Calculated properties

tetragonal NaFeBr4 (space group P4/mmm, #123) | SevenNet-l3i5 (machine-learned potential) | highest zone-centre vibration of the computed cell: 215.4 cm⁻¹
triclinic InGaAlSb3 (space group P1, #1), P1 atomic arrangement with 62% mixed pairs | PBEsol | volume: 30.7 Å³ per atom
rhombohedral BaHfO2 (space group R3m, #160) | WC (remark: doubtful) | density of states within about 0.2 eV of the Fermi level: 0.254 states/eV per atom
orthorhombic LaYAl2O6 (space group Imm2, #44), [001]–[100] shear strain: +1.8% | HSE06@PBE | calculated band gap: 6.10 eV
monoclinic B6N5P (space group Cm, #8), +1.2% biaxial strain parallel to (001) | PBE | longest distance from P to its first shell of neighbours: 1.863 Å | strain normal to the (001) plane: -0.483 %
BaSrNiAsO6 (space group F-43m), +1% uniaxial strain along [001] | LDA | calculated band gap: 0.00 eV
Pb3HgSnS5 (space group I4mm), at 2 GPa | PBEsol | lattice constant a: 4.076 Å | lattice constant c: 28.41 Å | density: 7.746 g/cm³ | mean distance to the nearest neighbour: 2.751 Å
RbAgF3 (space group Pm-3m), started as Pm-3m | PBE | Poisson's ratio (Hill average): 0.338 | longitudinal speed of sound in a polycrystal: 4.199 km/s | transverse speed of sound in a polycrystal: 2.076 km/s | elastic Debye temperature: 266.8 K
rhombohedral Sr4SSe3 (space group R-3m, #166) | PBE | lattice constant a: 4.412 Å | lattice constant c: 43.26 Å | density: 4.232 g/cm³ | mean distance to the nearest neighbour: 3.112 Å | shortest distance from Sr to its first shell of neighbours: 3.069 Å | longest distance from Sr to its first shell of neighbours: 3.138 Å
W4GaSe8 (space group F-43m) | SevenNet-l3i5 (machine-learned potential) | longitudinal speed of sound in a polycrystal: 3.723 km/s | transverse speed of sound in a polycrystal: 1.861 km/s | elastic Debye temperature: 225.8 K
cubic LaPbAlTiO6 (space group F-43m, #216) | PBE | electron effective mass: 1.50 electron masses
rhombohedral ScGaAlInO6 (space group R3, #146), +0.75% [0001] uniaxial strain | LDA (remark: without LO-TO splitting) | highest zone-center phonon: 682 cm⁻¹
zinc-blende AlN, -1% biaxial strain parallel to (111) | PBE+D3(BJ)-ATM | calculated smallest direct gap: 4.247 eV; vs observed: AlN (F-43m): smallest direct gap = 5.93 eV (film, spectroscopic ellipsometry)
orthorhombic WMo (space group Cmmm, #65), -2% biaxial strain parallel to (001) | PBEsol | energy relative to the unstrained cell: 19.53 meV/atom | mean in-plane stress, positive in tension: -10.79 GPa
hexagonal close-packed Ir, -1% biaxial strain parallel to (0001) | MEAM (force field) (remark: without LO-TO splitting) | highest zone-center phonon: 276 cm⁻¹
Pb2BiTaO6 (space group Pmm2) | rev-vdW-DF2 | electron effective mass: 0.53 electron masses
monoclinic Sn4GeS3Te2 (space group Cm, #8) | PET-MAD-S 1.6 (machine-learned potential) (remark: doubtful: it relaxed to a cell whose proportions differ from the given one's by over 8%) | formation energy: -0.30 eV per atom
YSc2AlN4 (space group I4/mmm), +3% uniaxial strain along [100], other dimensions held | LAK | electron effective mass: 0.33 electron masses
hexagonal Rh6PbGe (space group P-6m2, #187) | PBE | calculated band gap: 0.00 eV
rhombohedral MgGePBi (space group R3m, #160), -1.6% [1-100] uniaxial strain | PBE (remark: doubtful) | density of states within about 0.2 eV of the Fermi level: 0.353 states/eV per atom
AlSe, isolated sheet, lattice parameters set to GaSe values | r²SCAN+SOC | electron affinity: 3.75 eV
willemite-II Si3N4 | PBEsol | volume: 9.6 Å³ per atom; vs observed: Si3N4 (P63/m): volume = 10.40 Å³/atom (295 K, diffraction)
NbSeTe (space group P63mc) | PBE+D3(BJ) | density: 7.065 g/cm³ | mean distance to the nearest neighbour: 2.658 Å | lattice constant a: 3.519 Å | lattice constant c: 13.13 Å | mean distance from the Nb site to its 6 nearest neighbours: 2.693 Å
SrFeNO2 (space group P4/mmm) | PBEsol | density of states within about 0.2 eV of the Fermi level: 0.436 states/eV per atom | spin polarisation near the Fermi level: -13.56 % | largest spin moment on one atom: 1.918 μB